| crystal | space group | system | lab value | functional | remark | result |
|---|---|---|---|---|---|---|
| Al$_4$Ni$_2$PtCo | P4mm, No. 99 | (110) surface plane, 8.1 Å film | - | r²SCAN | - | average DOS within approximately ±0.2 eV of the Fermi level 0.359 states/eV per atom; spin polarization near E$_F$ -8.18 %; maximum spin magnetic moment on a single atom 1.301 Bohr magnetons |
| Mo$_3$Ti$_2$S$_{10}$ | Cm, No. 8 | 2D sheet, 1 layer | - | rVV10 | - | energy of cleavage 0.48 J m⁻² |
| SnCr$_2$Ag$_2$S$_6$ | C2/m, No. 12 | - | - | r²SCAN | doubtful | electron effective mass m* 0.82 mₑ |
| Mo2Se3Te | Pm | - | - | rVV10 | - | frequency of the lowest Γ-point optical mode (negative values denote imaginary frequencies) 97.37 cm⁻¹ |
| ZnRh$_2$Ba | R3m, No. 160 | (11$\bar{2}$0) surface plane, 4.4 Å film | - | HISS+SOC | doubtful | CBM depth below vacuum 3.57 eV |
| Zn$_2$Cu$_4$Ca | - | (101)-oriented film, about 8 Å thick (on the ordered crystal's own axes), with Mn for the outermost Cu | - | GGA-PBEsol | - | calculated band gap 0.00 eV |
| ZnCaO$_2$ | Pnma, No. 62 | - | - | MACE-MPA-0 (machine-learned potential) | - | ΔH$_f$ -2.29 eV/atom |
| Zn$_3$CdS$_4$ | Cm, No. 8 | $\mathrm{Vac_{S}}$[0] (site 3 of 4), 32-atom cell | Cd0.25Zn0.75S (alloy, P63mc): band gap = 3.2 eV (film, optical absorption) | r²SCAN+D3(BJ)-ATM | - | calculated largest spacing between adjacent energy levels near the Fermi level 2.004 eV; calculated HOMO-LUMO gap 2.004 eV |
| IrCuS$_2$ | P2$_1$/m, No. 11 | $\mathrm{Ir_{S}}$[0] (site 2 of 2), 32-atom cell | - | GGA-PBEsol | - | net magnetic moment of the simulation cell (spin only) 1 Bohr magnetons; maximum spin magnetic moment on a single atom 0.466 Bohr magnetons |
| NiIn3 | P42/mnm | - | - | r²SCAN-L | doubtful: the average over energy may be far from the value at the Fermi level itself, and can even change the other way | average DOS within approximately ±0.4 eV of the Fermi level 0.481 states/eV per atom |
| B11 AgTi | - | $\mathrm{Co_{Ag}}$, 1 in 16 | - | r²SCAN | - | average DOS within approximately ±0.4 eV of the Fermi level 0.529 states/eV per atom |
| CdO | Fm-3m | As substituting for O, 1 in 16 | - | HSE | - | ΔE$_{sub}$ 4.91 eV |
| K5AuCl4 | C2/m | - | - | HSE | - | unit cell dimension a 15.15 Å; lattice parameter b 4.533 Å; unit-cell parameter c 11.21 Å; ρ 2.651 g/cm³; average distance from each atom to its closest neighbor 3.165 Å; lattice angle β of the conventional cell 119.6 degrees |
| Co$_5$Rh$_2$Ru$_3$ | P3m1, No. 156 | $\mathrm{Ga_{Co}}$ (site 5 of 5), 20% Ga | - | r²SCAN | - | average DOS within approximately ±0.4 eV of the Fermi level 1.027 states/eV per atom; spin polarization near E$_F$ -12.53 %; net magnetic moment of the simulation cell (spin only) 7.135 Bohr magnetons; maximum spin magnetic moment on a single atom 2.004 Bohr magnetons |
| HPbOI | Pnma, No. 62 | (010) surface plane, 10.4 Å film | - | HSE | - | CBM depth below vacuum 2.23 eV |
| CuNi$_2$Co | R$\bar{3}$m, No. 166 | (11$\bar{2}$0) surface plane, 6.2 Å film | - | r²SCAN | - | magnetic moment 0.85 μB/atom |